{"compound": "ordered Ge2.5Si0.5N4", "space_group": "I-4", "system": "(001) in-plane biaxial strain of -2.4%", "method": "DFT-PBEsol", "strain energy [meV/atom]": 10.05, "direction-averaged in-plane stress σip (positive for tension) [GPa]": -5.909}
{"compound": "SnSc2HfO6", "space_group": "P4/mmm", "system": "P = 6 GPa", "method": "DFT-PBE", "atomic volume [Å3/atom]": 12.3}
{"compound": "AgCuS", "space_group": "P4/nmm", "method": "DFT-PBEsol", "atomic volume [Å3/atom]": 15.4, "experimental value": "AgCuS (Pmc21): volume = 17.58 Å³/atom (13 K, diffraction)"}
{"compound": "MgGeSb2", "space_group": "Pna21", "method": "BLYP+D3", "E_form [eV per atom]": -0.19}
{"compound": "W3MoSe8", "space_group": "P-6m2", "method": "GFN1-xTB (tight binding)", "atomic volume [Å3/atom]": 19.0}
{"compound": "VMn2BAs", "space_group": "Cmcm", "method": "DFT-PBE", "maximum spin magnetic moment on a single atom [μB]": 2.240}
{"compound": "W2CoNi", "space_group": "P4/mmm", "method": "DFT-PBEsol", "remark": "not the ground state; doubtful", "lattice constant c [angstrom]": 5.220}
{"compound": "aluminum nitride", "space_group": "Fm-3m", "system": "under biaxial strain of -4.5% in the (110) plane, other dimensions fixed", "method": "CHGNet 0.3.0 (machine-learned potential)", "remark": "without LO-TO splitting", "highest Γ-point phonon frequency [cm⁻¹]": 615, "experimental value": "AlN (F-43m): highest zone-centre phonon = 646 cm⁻¹ (film, infrared spectroscopic ellipsometry)"}
{"compound": "ScTaPd2Ge2", "space_group": "R3m", "system": "with the lattice vectors of ScTaPd2Sn2", "method": "DFT-PBE", "calculated band gap [eV]": 0.56}
{"compound": "CdNiCl4", "system": "freestanding sheet", "method": "DFT-PBE", "ionisation energy [eV]": 6.95}
{"compound": "Cr2Mn2O7", "space_group": "Fdd2", "method": "DFT-r2SCAN", "magnetization M [μB/atom]": 1.09}
{"compound": "Eu4OI6", "space_group": "P63mc", "method": "PBE+U", "maximum spin magnetic moment on a single atom [μB]": 6.740}
{"compound": "CaEuTi2O6", "space_group": "I-42m", "method": "DFT (LDA)", "atomic volume [Å3/atom]": 11.0}
{"compound": "FePt2Ni", "space_group": "P4/mmm", "method": "DFT (LDA)", "remark": "not the ground state", "E_form [eV per atom]": -0.14}
{"compound": "CdPb3STe3", "space_group": "Pmm2", "method": "DFT-PBE", "electron band mass [m₀]": 0.47}
{"compound": "GdScO3", "space_group": "Pnma", "method": "MS2", "magnetization M [μB/atom]": 1.40}
{"compound": "baddeleyite titania", "system": "P = 8 GPa", "method": "DFT-PBEsol", "remark": "doubtful", "hole eff. mass (directional harmonic avg.) [m₀]": 1.427, "experimental value": "TiO2 (anatase, I41/amd) at ambient pressure: hole mass = 0.8 m_e"}
{"compound": "ZrHfMo4N6", "space_group": "P-3m1", "method": "DFT-PBEsol", "ρ_calc [g/cm³]": 9.823, "avg. NN distance rNN [angstrom]": 2.181, "length of lattice vector a [angstrom]": 2.892, "lattice constant c [angstrom]": 17.22, "avg. NN distance at the Hf site (6 neighbors) [angstrom]": 2.254}
{"compound": "Cu2ZnZrSe4", "space_group": "I-42m", "method": "DFT-PBE", "lowest ω_opt(Γ) (< 0 if imaginary) [cm⁻¹]": 37.44}
{"compound": "Ag9Au5", "space_group": "P3m1", "method": "PET-OMAD-S (machine-learned potential)", "C44 [GPa]": 31.60}
{"compound": "TiNbAl6", "space_group": "P4/mmm", "method": "DFT-r2SCAN", "remark": "doubtful: it includes the strain energy of another functional's geometry", "E_form [eV per atom]": -0.46}
{"compound": "Sn2Si3Ge5", "space_group": "R3m", "method": "DFT-PBE", "near-Fermi-level density of states (DOS, window half-width ≈ 0.2 eV) [states/eV per atom]": 0.057}
{"compound": "ordered Hf0.75Ti0.25N", "space_group": "Imm2", "method": "TPSS", "remark": "doubtful: it includes the strain energy of another functional's geometry", "E_form [eV per atom]": -1.78}
{"compound": "Ba2LaTaO6", "space_group": "Pmm2", "system": "at 2 GPa", "method": "HSE06@PBE", "calculated Eg (direct) [eV]": 4.832}
{"compound": "ordered SnSe0.5Te0.5", "system": "freestanding sheet", "method": "rev-vdW-DF2", "ionisation energy [eV]": 4.23}
{"compound": "CdZn3Se2Te2", "space_group": "Pm", "system": "at 0.5 GPa", "method": "r2SCAN+D4", "remark": "doubtful", "hole eff. mass (directional harmonic avg.) [m₀]": 0.478}
{"compound": "Heusler MnNi2Ge", "space_group": "Fm-3m", "system": "P = 7.5 GPa", "method": "DFT-PBEsol", "magnetization M [μB/atom]": 0.92}
{"compound": "Sc4IrCuAl2", "space_group": "R-3m", "system": "(0001) in-plane biaxial strain of -1%", "method": "SevenNet-0 (machine-learned potential)", "strain energy [meV/atom]": 1.482, "direction-averaged in-plane stress σip (positive for tension) [GPa]": -1.298}
{"compound": "W", "space_group": "Im-3m", "method": "DFT-PBE", "near-Fermi-level density of states (DOS, window half-width ≈ 0.2 eV) [states/eV per atom]": 0.448, "⟨vF⟩ [10⁵ m/s]": 8.085}
{"compound": "Zr12MnCoTe4", "space_group": "P-62m", "system": "(0001) in-plane biaxial strain of +2%", "method": "DFT (LDA)", "calculated band gap [eV]": 0.00}
{"compound": "Na6CSe", "space_group": "Pmmm", "method": "DFT-PBEsol", "ρ_calc [g/cm³]": 1.696, "avg. NN distance rNN [angstrom]": 2.602, "length of lattice vector a [angstrom]": 4.907, "lattice parameter b [angstrom]": 5.335, "lattice constant c [angstrom]": 8.563, "avg. NN distance at the Se site (8 neighbors) [angstrom]": 2.912}
{"compound": "HfNb", "space_group": "C2/m", "method": "DFT-PBE", "near-Fermi-level density of states (DOS, window half-width ≈ 0.2 eV) [states/eV per atom]": 1.157}